[PBE+D3(BJ)] AgGaSeTe (P3m1), (11-20) surface, 7.7 Å film: E_vac − E_CBM = 4.25 eV
[PBE+D3(BJ)] β-cuprous chloride, (11-20) face, 9.3-Å-thick slab: ionization potential = 5.17 eV
[PBE+D3(BJ)] defect stannite zinc indium selenide, (101) face, 5.2-Å-thick slab: calculated band gap E_g = 1.38 eV [measured: ZnIn2Se4 (I-42m): band gap = 1.82 eV (film, 293 K, optical absorption)]
[LDA] SnSiC2 (R3m), (11-20) face, 10.0-Å-thick slab: ionization potential = 5.29 eV